PBE+D3(BJ) gives Sn3HfS8 (P2/m) ((001) biaxial strain, ε = +0.5%) a volume of 23 Å³/atom.
PBEsol gives Ga2AlAs3 (Imm2) (+2% biaxial strain in the (001) plane) a volume of 23 Å³/atom.
PBEsol gives Ti3C2Ge MAX phase a volume of 12 Å³/atom.
PBE predicts that matlockite-type BaFI (P4/nmm) has a volume of 30 Å³/atom. In the lab, it shows a volume of 28.74 Å³/atom (diffraction).